First-principles data

| Crystal | Space group | System | Theory | Remark | Result | experimental value |
|---|---|---|---|---|---|---|
| ordered Mo0.625W0.375 | Im-3m | - | WC | - | density of electronic states g(E) within roughly 0.2 eV on either side of the Fermi level 0.570 states/eV per atom | - |
| GePTe2Ti | - | 2D form | PBEsol+SOC | doubtful | work function Φ 4.93 eV | - |
| zirconium mononitride | Fm-3m | fixed NbN cell | TPSS | - | calculated band gap E_g 0.00 eV | unstrained ZrN (NaCl type, Fm-3m): band gap = 0 eV (a metal, no gap) |
| ordered Mg0.25Zn0.75O | Pmm2 | biaxial ε_∥ = +0.75%, (001) plane | DFT (PBE) | - | energy relative to the unstrained structure 0.455 meV per atom; direction-averaged in-plane stress σ_ip (positive for tension) 0.733 GPa | - |
| YN | Fm-3m | on the lattice of InN | PET-OMat-S (machine-learned potential) | without LO-TO splitting | ω_max(Γ) 258 cm-1 | - |
| BrNSn2 | - | 2D form, uniaxial ΔL/L_0 = +1.6% along the in-plane direction orthogonal to a shortest lattice vector | PET-OMAD-S+D3(BJ) (machine-learned potential) | - | energy relative to the unstrained structure 0.874 meV per atom; uniaxial stress (tension positive) 0.818 N/m | - |
| In4N3P | P-43m | - | DFT (PBE) | - | Hill-averaged shear modulus G_H 41.13 GPa; Young's modulus E in the Hill approximation 108.1 GPa; C11 131.5 GPa; C12 79.95 GPa; C44 56.26 GPa; Poisson's ratio (Hill) 0.314 | - |
| ClNPd2 | P-4m2 | - | PET-OMat-S (machine-learned potential) | - | Hill-averaged shear modulus G_H 13.08 GPa; Young's modulus E in the Hill approximation 37.52 GPa; C11 137.6 GPa; C12 41.18 GPa; C13 86.47 GPa; C33 206.5 GPa | - |
| β-BiI | C2/m | - | DFT-LDA | - | electron effective mass m* 0.16 m_0 | electron mass = 0.15 m_e (2.6e+18 carriers per cm³, in the basal plane, Shubnikov-de Haas cyclotron mass) |
| CdF3H3Ti | Pmmm | +2.4% [010] uniaxial strain | DFT (PBEsol) | - | calculated band gap E_g 0.00 eV | - |
| FeNbO6Pb2 | Pmm2 | ferromagnetic configuration | HSEsol | - | calculated band gap E_g 1.25 eV | PbFe0.5Nb0.5O3 (perovskite, Cm): band gap = 2.67 eV (ceramic) |
| Ge2PbSnTe5 | P3m1 | P3m1 ordering, 10% unlike pairs | MS2 | - | density of electronic states g(E) within roughly 0.4 eV on either side of the Fermi level 0.511 states/eV per atom | - |
| Co3PTa2 | P6_3/mmc | - | DFT (PBE) | - | average volume per atom 12.5 Å^3/atom | - |
| zinc-blende indium(III) phosphide | - | biaxial ε_∥ = -4.5%, (001) plane | DFT-LDA | - | energy relative to the unstrained structure 32.58 meV per atom; direction-averaged in-plane stress σ_ip (positive for tension) -4.872 GPa | - |
| titania(B) | C2/m | biaxial ε_∥ = -1.6%, (001) plane | DFT (PBE) | - | maximum first-shell O–neighbour separation r_max 2.186 angstrom; ε_⊥ (normal to the (001) plane) 1.610 % | - |
| rhombohedral Bi | R-3m | +3% uniaxial strain along [1-100], other dimensions held | AM05 | - | energy relative to the unstrained structure 6.872 meV per atom; uniaxial stress (tension positive) 2.040 GPa | - |
| VPt2Si3 | Pmc21 | - | r2SCAN meta-GGA | - | average volume per atom 14.3 Å^3/atom | - |
| GeBiSbTe4 | R-3m | - | rVV10 | - | directionally averaged hole effective mass (harmonic mean) 0.083 m_0; Hill-averaged shear modulus G_H 22.27 GPa; Young's modulus E in the Hill approximation 55.25 GPa; C11 74.11 GPa; C12 18.05 GPa | - |
| AsLaP2 | C2/m | - | DFT (PBEsol) | - | min. P–1NN distance 2.273 angstrom; maximum first-shell P–neighbour separation r_max 2.423 angstrom | - |
| SnGe | I-4m2 | -1% biaxial strain in the (110) plane | DFT-LDA | - | density of electronic states g(E) within roughly 0.2 eV on either side of the Fermi level 0.408 states/eV per atom; ⟨v_F⟩ 13.14 10⁵ m/s; energy relative to the unstrained structure 2.045 meV per atom; direction-averaged in-plane stress σ_ip (positive for tension) -1.531 GPa | - |
| ordered KCl0.5Br0.5 | R-3m | biaxial ε_∥ = +2.25%, (0001) plane | DFT (PBEsol) | - | average volume per atom 33.0 Å^3/atom | - |
| Ag3Sn | Pm-3m | fixed Pt3Sn cell | r2SCAN meta-GGA | - | density of electronic states g(E) within roughly 0.2 eV on either side of the Fermi level 0.255 states/eV per atom; ⟨v_F⟩ 12.84 10⁵ m/s | - |
| hcp copper | - | +2% [11-20] uniaxial strain | GFN1-xTB (tight binding) | - | min. optical phonon freq. at Γ (imag. as negative) 64.91 cm-1 | - |
| ordered K0.5Na0.5ZnF3 | Fm-3m | -1.5% [001] uniaxial strain | PW91 | - | electron effective mass m* 0.46 m_0 | - |